DFT results

In experiments on SrP2 (P21/c), the smallest direct gap is 1.5 eV (UV-vis spectroscopy) and the band gap is 1.3 eV (UV-vis spectroscopy). We ran HSE06 on SrP2 [P21/c] and found that its theoretical least direct gap is 1.70 eV and its theoretical band gap with spin-orbit coupling is 1.43 eV.

We ran r2SCAN on Ti2ON2 [P1] and found that its distance to the next valence band is 0.02 eV.

When Zn3Pd9La [C2/m] is calculated with r2SCAN, the resistivity times mean free path along worst axis is 23.8 ×10⁻¹⁶ Ω m².

When SrNaI3 [P-6] is calculated with r2SCAN+rVV10 shifted to the HSE06 gap, the onset of direct absorption at 1 per μm is 4.76 eV, the theoretical onset above band gap is 0.25 eV, the onset of direct absorption at 10 per μm is 4.90 eV, the direct absorption at 589 nm is 0.00 per μm and the efficiency of an ideal solar cell 0.5 μm thick by direct absorption is 0.0 %.

When CoCa2PoO6 [P21/c] is calculated with r2SCAN+U, the field gradient Vzz (Ca) is -2.64 ×10²¹ V/m², the field gradient's asymmetry (Ca) is 0.40, the quadrupole coupling size (Ca) is 2.60 MHz, the highest NQR line (Ca) is 0.549 MHz, the field gradient Vzz (Co) is 8.78 ×10²¹ V/m² and the field gradient's asymmetry (Co) is 0.33.

When Sn2GaK5 [P21/m] is calculated with HSE06, the theoretical band gap is 0.5 eV.

We ran r2SCAN+rVV10 shifted to the HSE06 gap on C4H7BrINS2 [Cc] and found that its onset of direct absorption at 1 per μm is 3.52 eV, its theoretical onset above band gap is 0.08 eV, its onset of direct absorption at 10 per μm is 4.02 eV, its direct absorption at 589 nm is 0.00 per μm and its efficiency of an ideal solar cell 0.5 μm thick by direct absorption is 1.2 %.

When In3Cu3O8 [P21/c] is calculated with HSE06, the theoretical band gap is 2.0 eV.

We ran r2SCAN+U shifted to the HSE06 gap on MnCuNa2Cl6 [P1] and found that its refractive index at long wavelengths is 1.72, its electronic permittivity is 2.96, its refractive index at 589 nm is 1.83, its birefringence at long wavelengths is 0.156, its birefringence at 589 nm is 0.327 and its onset of direct absorption at 1 per μm is 2.31 eV.

When Ti4Ni3Pd2 [C2/m] is calculated with r2SCAN, the net magnetic moment is 0.3 μB/atom.

When double perovskite IrNiLa2O6 is calculated with r2SCAN+U, the electrons per atom (filled shells, La 5d) is 1.1, the band centre from the valence band top (filled shells, La 5d) is -4.27 eV, the electrons per atom (filled shells, La 4f) is 0.2, the band centre from the valence band top (filled shells, La 4f) is -3.10 eV, the electrons per atom (filled shells, Ni 3d) is 8.2 and the band centre from the valence band top (filled shells, Ni 3d) is -3.95 eV.

When InNb5 [P4/mmm] is calculated with r2SCAN, the mean Bader charge (Nb) is 0.12 e and the mean Bader charge (In) is -0.60 e.

We ran r2SCAN on SrGa2Al [Pnma] and found that its interband ε2 (3 eV) is 20 and its interband ε2 (5 eV) is 6.1.

We ran r2SCAN on AlAgNi6 [P4/mmm] and found that its mean Bader basin volume (Ni) is 12.2 Å³, its mean Bader basin volume (Ag) is 14.4 Å³ and its mean Bader basin volume (Al) is 5.0 Å³.

When ZnCuF5 [C2/c] is calculated with r2SCAN, the electrons per atom (filled shells, Cu 3d) is 8.7, the band centre from the valence band top (filled shells, Cu 3d) is -3.71 eV, the electrons per atom (filled shells, Zn 3d) is 9.9, the band centre from the valence band top (filled shells, Zn 3d) is -3.37 eV, the electrons per atom (filled shells, F 2p) is 5.7 and the band centre from the valence band top (filled shells, F 2p) is -2.69 eV.

We ran r2SCAN on ZnNi2Ca2 [C2/c] and found that its reflectance (450 nm) is 54 %, its reflectance (550 nm) is 58 %, its reflectance (633 nm) is 60 % and its reflectance (650 nm) is 59 %.

We ran r2SCAN+rVV10 on Rb3LaPu2Te6 [C2/m] and found that its volume is 39 Å³/atom.

When CsSbO3 [R-3] is calculated with r2SCAN, the mean electron effective mass is 0.45 m_e.

We ran r2SCAN on Rh2Hf2Sc [Cmcm] and found that its resistivity times mean free path along worst axis is 47.4 ×10⁻¹⁶ Ω m².

We ran r2SCAN+rVV10 on C6H5ClN2O [P21/c] and found that its mean Bader basin volume (C) is 8.8 Å³, its mean Bader basin volume (H) is 5.2 Å³, its mean Bader basin volume (O) is 18.4 Å³, its mean Bader basin volume (N) is 15.4 Å³ and its mean Bader basin volume (Cl) is 28.7 Å³.

When Pt2Sc [I41/amd] is calculated with r2SCAN, the bulk modulus is 188 GPa.

We ran r2SCAN+rVV10 on Y4LaSb5 [Immm] and found that its electrons per atom (filled shells, Sb 5p) is 3.9 and its band centre from the Fermi level (filled shells, Sb 5p) is -2.12 eV.

We ran r2SCAN+U+rVV10 on CsKFeBr4 [P-1] and found that its formation energy is -1.5 eV/atom.

When CuTlRbCl4 [P21/m] is calculated with r2SCAN+U+rVV10 (remark: Some of its fitted couplings may be false, so none of these values can be relied on), the mean spins with what they induce (Cu) is 1 μB.